- FeNi$_2$Ga (No. 123): PBEsol net magnetic moment μ 0.76 μB per atom; vs expt.: FeNi2Ga (orthorhombic martensite): saturation moment per atom = 0.792 μB (5 K)
- UO$_2$Br (No. 63), uniaxial strain ε = +1.6% along [100]: B3PW91 net magnetic moment μ 0.25 μB per atom
- CuFeO2 (P63/mmc), spins up-up-down-down: PBEsol net magnetic moment μ 0.00 μB per atom; vs expt.: CuFeO2 (delafossite, rhombohedral, R-3m): saturation moment per atom = 1.25 μB (powder, in a saturating field, 8 K, pulsed-field magnetization)
- Mn$_2$Fe$_4$CoNi$_5$ (No. 25), +1% [010] uniaxial strain, lateral dimensions fixed: HSE06 net magnetic moment μ 2.01 μB per atom